| compound | space group | case | method | remark | result | experiment |
|---|---|---|---|---|---|---|
| ZnRuMnV | F4̄3m | Pd-on-Ru substitution (Pd_Ru), 1 out of 8 | GGA-PBEsol | doubtful | lattice parameter a 5.875 angstrom; ⟨d_NN⟩ (dopant site, 8-fold coordination) 2.597 angstrom; volumetric strain based on volume per atom 0.282 % | - |
| Mn3Si | Fm-3m | Zn substituting for Mn (next to 8 Mn), 1 in 24 | r²SCAN | doubtful | lattice parameter a 5.633 angstrom; volumetric strain based on volume per atom 3.456 % | - |
| SnNa₂F₆ | P3̄1m | - | r²SCAN | - | lattice parameter a 5.430 angstrom; c-axis length 4.741 angstrom | - |
| BSi₂P | I4̄2d | Ga-on-B substitution (Ga_B), 1 out of 10 | r²SCAN | - | lattice parameter a 5.008 angstrom; c-axis length 9.972 angstrom; ⟨d_NN⟩ (dopant site, 4-fold coordination) 2.302 angstrom; volumetric strain based on volume per atom 2.826 % | - |
| HfTiNi2Si2 | Amm2 | - | r²SCAN | doubtful: two programs disagree under PBEsol | lattice parameter a 3.626 angstrom; b-axis lattice constant 3.508 angstrom | - |
| CuNiRu₂ | P4/mmm | Fe-on-Cu substitution (Fe_Cu), 1 out of 9 | r²SCAN | - | lattice parameter a 2.580 angstrom; c-axis length 7.445 angstrom; ⟨d_NN⟩ (dopant site, 12-fold coordination) 2.623 angstrom; volumetric strain based on volume per atom 0.114 % | - |
| Fe₂ZrBa₃O₉ | P3̄m1 | - | r²SCAN | - | lattice parameter a 5.686 angstrom; c-axis length 6.972 angstrom | - |
| Al₂Pt₃Sr | P6/mmm | In-on-Al substitution (In_Al), 1 out of 12 | r²SCAN | - | lattice parameter a 5.715 angstrom; c-axis length 3.923 angstrom; ⟨d_NN⟩ (dopant site, 6-fold coordination) 2.679 angstrom; volumetric strain based on volume per atom 1.370 % | - |
| Ag₃Au₂ | Fdd2 | - | r²SCAN | - | lattice parameter a 9.850 angstrom; b-axis lattice constant 14.06 angstrom; c-axis length 5.093 angstrom; density 13.52 g cm⁻³; average distance from each atom to its closest neighbor 2.809 angstrom; shortest interatomic contact 2.805 angstrom | - |
| Al₃Pt₂Y | P6/mmm | Ni-on-Al substitution (Ni_Al), 1 out of 18 | r²SCAN | - | lattice parameter a 5.347 angstrom; c-axis length 4.191 angstrom; ⟨d_NN⟩ (dopant site, 8-fold coordination) 2.576 angstrom; volumetric strain based on volume per atom -0.913 % | - |
| Ge5Si7 | Pmm2 | Co substituting for Si (site 3 of 7), 1 in 28 | r²SCAN | - | lattice parameter a 3.906 angstrom; b-axis lattice constant 3.917 angstrom; c-axis length 16.50 angstrom; ⟨d_NN⟩ (dopant site, 4-fold coordination) 2.321 angstrom; volumetric strain based on volume per atom -0.424 % | - |
| ordered Mg₀.₅Hg₀.₅Se | Cm | - | HSE | - | lattice parameter a 14.24 angstrom; b-axis lattice constant 4.307 angstrom; c-axis length 7.378 angstrom; density 5.711 g cm⁻³; average distance from each atom to its closest neighbor 2.599 angstrom; β angle of the conventional unit cell 100.3 degrees | - |
| zircon-type VScO₄ | - | La-on-vanadium substitution (La_V), x_La = 12.5% | r²SCAN | - | lattice parameter a 6.777 angstrom; c-axis length 6.304 angstrom; ⟨d_NN⟩ (dopant site, 4-fold coordination) 2.122 angstrom; volumetric strain based on volume per atom 2.956 % | - |
| Zn₃Hg₂S₃Se₂ | R3m | - | r²SCAN | - | lattice parameter a 3.992 angstrom; c-axis length 50.39 angstrom | - |
| GaCrTaC | P3̄m1 | - | r²SCAN | - | lattice parameter a 3.002 angstrom; c-axis length 12.91 angstrom; density 10.37 g cm⁻³; average distance from each atom to its closest neighbor 2.211 angstrom; shortest interatomic contact 1.996 angstrom | - |
| Al₃GaN₃P | Amm2 | - | r²SCAN | - | lattice parameter a 3.296 angstrom; b-axis lattice constant 6.699 angstrom; c-axis length 9.245 angstrom | - |
| Bi₂PrO₄I | P4/mmm | - | GGA-PBEsol | - | lattice parameter a 3.960 angstrom; c-axis length 9.444 angstrom | a = 3.969, c = 9.619 Å (diffraction) |
| ordered Mg₀.₇₅Zn₀.₂₅La | P4/mmm | - | r²SCAN | - | lattice parameter a 3.899 angstrom; c-axis length 15.90 angstrom | - |
| tetragonal PbTiO3 | P4mm | - | r²SCAN | - | lattice parameter a 3.842 angstrom | a = 3.904, c = 4.152 Å (tetragonal perovskite, 300 K) |
| BiSeI | Pnma | - | r²SCAN | - | lattice parameter a 8.962 angstrom; b-axis lattice constant 4.259 angstrom; c-axis length 11.03 angstrom; density 6.548 g cm⁻³; average distance from each atom to its closest neighbor 2.889 angstrom; shortest interatomic contact 2.718 angstrom | a = 8.697, b = 4.221, c = 10.574 Å (293 K, diffraction, on the paper's own axes), density = 7.16 g/cm³ (298 K, X-ray) |
| RhIr₄Mo₅ | P4/mmm | W-on-Mo substitution (W_Mo) (site 2 of 3), x_W = 4% | r²SCAN | - | lattice parameter a 2.749 angstrom; c-axis length 19.46 angstrom; ⟨d_NN⟩ (dopant site, 12-fold coordination) 2.754 angstrom; volumetric strain based on volume per atom 0.003 % | - |
| Y8IrSi15 | P-6m2 | - | r²SCAN | - | lattice parameter a 8.110 angstrom; c-axis length 8.041 angstrom | - |
| Pt₄Cr | C2/m | - | GGA-PBEsol | - | lattice parameter a 8.657 angstrom; b-axis lattice constant 3.863 angstrom; c-axis length 6.120 angstrom | - |
| Ni₂Ti₄P₃ | Amm2 | vanadium-on-Ti substitution (site 1 of 3), 1 out of 16 | r²SCAN | - | lattice parameter a 3.447 angstrom; b-axis lattice constant 10.79 angstrom; c-axis length 6.292 angstrom; ⟨d_NN⟩ (dopant site, 11-fold coordination) 2.676 angstrom; volumetric strain based on volume per atom -0.611 % | - |
| L12 Pt₃Ti | - | Be-on-Pt substitution (Be_Pt), 1 out of 24 | r²SCAN | - | lattice parameter a 3.909 angstrom; ⟨d_NN⟩ (dopant site, 12-fold coordination) 2.720 angstrom; volumetric strain based on volume per atom -0.937 % | - |
| InMgLi₂ | Fm3̄m | - | r²SCAN | - | lattice parameter a 6.674 angstrom; density 3.418 g cm⁻³; average distance from each atom to its closest neighbor 2.890 angstrom; shortest interatomic contact 2.890 angstrom | - |
| Fe3Ni | I4/mmm | Au substituting for Fe (site 1 of 2), 1 in 27 | GGA-PBEsol | - | lattice parameter a 3.488 angstrom; c-axis length 7.344 angstrom; ⟨d_NN⟩ (dopant site, 12-fold coordination) 2.562 angstrom; volumetric strain based on volume per atom 2.067 % | - |
| Sn₃HfS₇Se | R3m | - | r²SCAN | - | lattice parameter a 7.467 angstrom; c-axis length 18.00 angstrom | - |
| In5Ga3P6Sb2 | Fmm2 | - | GGA-PBEsol | - | lattice parameter a 8.275 angstrom; b-axis lattice constant 16.65 angstrom; c-axis length 11.77 angstrom | - |
| TaScMg | Fmm2 | - | GGA-PBEsol | - | lattice parameter a 4.107 angstrom; b-axis lattice constant 4.121 angstrom; c-axis length 14.42 angstrom; density 6.811 g cm⁻³; average distance from each atom to its closest neighbor 2.909 angstrom; mean Mg–neighbor distance (12 nearest neighbors) 3.143 angstrom | - |
| Pb₂Mg₂K₃Cs | Pm | Na-on-Mg substitution (Na_Mg), 1 out of 8 | r²SCAN | - | lattice parameter a 7.122 angstrom; b-axis lattice constant 6.679 angstrom; c-axis length 7.442 angstrom; ⟨d_NN⟩ (dopant site, 2-fold coordination) 3.057 angstrom; volumetric strain based on volume per atom 1.022 % | - |
| Be₃Sr₃LiB₃O₉F₄ | R3m | S-on-F substitution (S_F) (3-fold site), 1 out of 8 | r²SCAN | - | lattice parameter a 10.43 angstrom; c-axis length 8.559 angstrom; ⟨d_NN⟩ (dopant site, 3-fold coordination) 2.148 angstrom; volumetric strain based on volume per atom 2.336 % | - |